[PBE0@PBE] CaBe2CS (P3m1), under biaxial strain of +3.6% in the (0001) plane, other dimensions fixed: calculated smallest direct gap = 4.145 eV
[DFT-PBEsol] La2ScRuO6 (P4/mmm), at a pressure of 3 GPa: net magnetic moment = 0.1 μB/atom
[DFT (r2SCAN)] Fe3NiBi8O16 (C2): net magnetic moment = 0.1 μB/atom
[PW91] HfTi3Si4 (Pmc21) (remark: doubtful: it includes the strain energy of another functional's geometry): formation energy = -0.7 eV/atom
[DFT-PBE] Pb2SrTi3O9 (Cmmm), at a pressure of 4 GPa: calculated smallest direct gap = 1.887 eV
[DFT-PBE] HfWN2 (P-6m2), -0.8% uniaxial strain along [0001]: density of states within about 0.2 eV of the Fermi level = 0.325 states/eV per atom, energy relative to the unstrained cell = 0.733 meV/atom, uniaxial stress, positive in tension = -2.523 GPa
[PET-OMAD-S (machine-learned potential)] Hg11Ga4P4Cl16 (C2/m), -1% uniaxial deformation along [001]: volume = 30 Å³/atom; vs measured: unstrained Hg11Ga4P4Cl16 (C2/m): volume = 29.07 Å³/atom (293 K, diffraction)
[DFT-PBE] rock salt niobium monocarbide, constrained to the NbN lattice: bulk modulus = 359 GPa; vs measured: NbC (Fm-3m): bulk modulus = 307 GPa (initial value from lattice parameter compression, shock-based marker pressure scale, high-pressure X-ray diffraction)
[DFT-PBEsol] In2Ga2P3As (R3m), -1.5% uniaxial strain along [0001]: energy relative to the unstrained cell = 2.176 meV/atom, uniaxial stress, positive in tension = -1.917 GPa
[DFT-PBE] alpha-quartz SiO2 (P3221), +3% biaxial strain in the (0001) plane, other dimensions held: lowest optical phonon at the zone centre (negative if imaginary) = 33.49 cm⁻¹, mean electronic relative permittivity = 2.353, long-wavelength refractive index (mean over directions) = 1.534, birefringence (extraordinary less ordinary index) = -0.001; vs measured: unstrained SiO2 (quartz, P3121): refractive index = 1.544 (at 589 nm, birefringent), size of the birefringence = 0.009 (approximate value); unstrained SiO2 (α-quartz, P3121): electronic permittivity = 2.4
[SevenNet-l3i5 (machine-learned potential)] Ta2Br (C2/m): lowest optical phonon at the zone centre (negative if imaginary) = 41.78 cm⁻¹
[DFT-PBEsol] rhombohedral LAO, -2% equibiaxial strain in (0001): strain normal to the (0001) plane = 0.997 %
[DFT-PBEsol] InAgO (P-42m): volume = 20 Å³/atom
[DFT-PBEsol] titania (Pnma): volume = 16 Å³/atom; vs measured: TiO2 (P42/mnm): volume = 10.39 Å³/atom (300 K, diffraction)
[r²SCAN+SOC] ordered Ta0.5Nb0.5C (P-6), -0.8% equibiaxial strain in (0001): density of states within about 0.4 eV of the Fermi level = 0.422 states/eV per atom
[DFT (LDA)] Tl3AsSe2S (Cm), +1.6% uniaxial strain along [001], other dimensions held (remark: doubtful: the gap is so narrow that the bands may be inverted): hole mass (harmonic mean over directions) = 0.261 m_e
[DFT-PBEsol] CuVOTe (P4/nmm), +1% equibiaxial strain in (001): lattice constant a = 3.625 Å, lattice constant c = 9.353 Å, density = 6.974 g/cm³, mean distance to the nearest neighbour = 2.316 Å, shortest distance from Te to its first shell of neighbours = 2.649 Å, longest distance from Te to its first shell of neighbours = 2.649 Å
[DFT (r2SCAN)] CdAs (P63/mmc): formation energy = 0.1 eV/atom
[DFT (r2SCAN)] β-iron monoboride, -1% equibiaxial strain in (001): net magnetic moment = 1.0 μB/atom; vs measured: unstrained FeB (Pnma): saturation moment per atom = 0.549 μB (powder, magnetometry)
[DFT (r2SCAN)] ordered BaZr0.5Ti0.5O3 (Fm-3m), -1.5% [111] uniaxial strain, lateral dimensions fixed: mean distance to the nearest neighbour = 2.168 Å, shortest distance from Zr to its first shell of neighbours = 2.098 Å, longest distance from Zr to its first shell of neighbours = 2.098 Å
[DFT (r2SCAN)] zirconium mononitride (P6_3/mmc), -0.5% uniaxial deformation along [0001]: lowest optical phonon at the zone centre (negative if imaginary) = 130.4 cm⁻¹
[DFT-PBEsol] ZrTi2CrC4 (C2/m), -1% equibiaxial strain in (001): lattice constant a = 10.05 Å, lattice constant b = 3.057 Å, lattice constant c = 5.319 Å, density = 5.912 g/cm³, mean distance to the nearest neighbour = 2.123 Å, shortest distance from Ti to its first shell of neighbours = 2.109 Å
[SCAN] In4Al2B2Sb3As5 (P1) (remark: doubtful: it includes the strain energy of another functional's geometry): formation energy = 0.0 eV/atom
[DFT-PBEsol] ZrSi5C6 (P3m1): hole mass (harmonic mean over directions) = 0.288 m_e